Calculated properties

Within r²SCAN, Fe₃Al₂O₂N [P-3m1] (remark: the magnetic order is undecided) is found to have a net magnetic moment μ of 1.12 μ_B/atom.

Within r²SCAN, Pb2ZnSi2O7 [Fddd] is found to have a B_0 of 66 GPa.

Experimentally, TiC (Fm-3m) has a mean surface energy of 1.19 J/m² (polycrystal). rock-salt TiC [Fm-3m] was studied in r²SCAN, where its Wulff-shape surface energy Σγ_hkl A_hkl/ΣA_hkl equals 1.78 J/m2, its proportion of the equilibrium particle surface occupied by the dominant facet type equals 100 %, its flatness of the Wulff polyhedron equals 1, its elongation of the Wulff shape equals 1 and its formation energy of a 5-nanometer particle equals -0.812 eV/atom.

scheelite-type lutetium vanadate [I4₁/a] was studied in GGA-PBEsol, where its net magnetic moment μ equals 0.00 μ_B/atom.

Experimentally, ScTaFe4 (alloy, P63/mmc) has an ordered moment of 0.32 μB (for Fe, 1.5 K, neutron powder diffraction). Within r²SCAN, ScTaFe4 [P-6m2] is found to have a largest local moment of 2.55 Bohr magnetons, a saturation magnetic polarisation J_s of 1.03 T, an absolute DOS spin polarization at E_F of 14 % and an energy advantage of parallel spin alignment over the best alternative arrangement of 94 meV per magnetic atom.

Hf₆Hg₄C₅ [P-3m1] was studied in r²SCAN, where its density equals 12.96 g/cm^3, its ΔE vs. competing phases equals 13 meV per atom, its cohesive energy equals 5.98 eV/atom and its DOS at E_F equals 0.15 per eV per atom.

hafnium zirconate [Cmmm] was studied in r²SCAN, where its net magnetic moment μ equals 0.00 μ_B/atom.

Within r²SCAN, Lu₂YN₃ [P-3m1] is found to have a V/N of 13.7 A^3/atom.

Rb₂V(PO₄)₂ [P-1] (element: Li) was studied in the filling of voids (a learned potential's choice of filling), where its lithium atoms accommodated per host formula unit equals 1.

AuIn₅Se₈ [P-42m] was studied in r²SCAN+rVV10, where its density equals 5.95 g/cm^3, its ΔE vs. competing phases equals 26 meV per atom and its cohesive energy equals 3.34 eV/atom.

Within DD-r²SCANH with spin-orbit coupling, SrLu₂Se₄ [Pnma] is found to have an offset of the lowest direct gap above the band gap computed with DD-r²SCANH of 0.00 eV.

Within r²SCAN, Fe₂RhSi₆ [Cmmm] (spin-unpolarized) is found to have a modulus of rigidity of 105 GPa and a Young's modulus of elasticity of 265 GPa.

sodium dititanate [Ima2] was studied in HSE, where its calculated minimum direct band gap equals 3.99 eV.

Within r²SCAN, the (311) surface of Fe₄Ni₅Al₁₀ [P4/m] is found to have a work function of 4.66 eV.

Within a fit to the RPA's screening (on r²SCAN's bands), Sc2Te3 [R-3m] is found to have a screening wavenumber of 1.21 Å⁻¹.

Within r²SCAN+rVV10, CsMgScSe₂S [Cmc2₁] is found to have a heat of formation of -1.76 eV/atom.

Li₃Cu₂Al₅S₁₀ [I-42d] was studied in r²SCAN, where its electron DOS mass equals 0.44 mₑ, its valence-band DOS effective mass equals 8.56 mₑ, its minimum energy separation to the next conduction band for states near the CBM equals 0.00 eV, its minimum directional electron effective mass equals 0.37 mₑ, its heaviest principal electron mass equals 0.64 mₑ and its energy separation between the CBM and the opposite-spin conduction band edge equals 0.00 eV.

Within HSE06+D3, CaGa₄(OH)₂S₄ [P-3m1] is found to have a heat of formation of -1.23 eV/atom.

Ca₇Mg₁₆BeF₄₈ [Cm] was studied in r²SCAN0, where its V/N equals 12.8 A^3/atom.

Within HSE06+D3, InAlSe₃ [P6₁] is found to have a net magnetic moment μ of 0.00 μ_B/atom.

Within r²SCAN, the (110) surface of YAc₈Sc₇O₂₄ [P-1] is found to have a surface formation energy of 1.22 J/m2.

Measurements on Cs2AgBiCl6 (Fm-3m) find an optical gap of 2.77 eV (at an unstated temperature). Within HSEsol, caesium silver bismuth chloride double perovskite [Fm-3m] is found to have a calculated minimum direct band gap of 3.77 eV, a calculated band-gap energy (incl. SOC) of 2.25 eV, a density of 4.31 g/cm^3 and a ΔE vs. competing phases of -15 meV per atom.

Ti₃PtAu₂BN₂ [P-3m1] was studied in r²SCAN, where its calculated band-gap energy equals 0.00 eV.

Measurements on Mn3(AsO4)2 (phase not stated) find a formation enthalpy of -2366.3 kJ/mol, or -1.8865 eV/atom (single crystal, 298.15 K). Within r²SCAN+U, manganese orthoarsenate [P4₃32] is found to have a heat of formation of -1.80 eV/atom.